How well do first-principles methods describe LuPd5Al2 (I4/mmm)?

Lattice constant c: calculated: PBEsol 14.7 Å | expt.: 14.615 Å
Lattice constant a: calculated: PBEsol 4.06 Å | expt.: 4.089 Å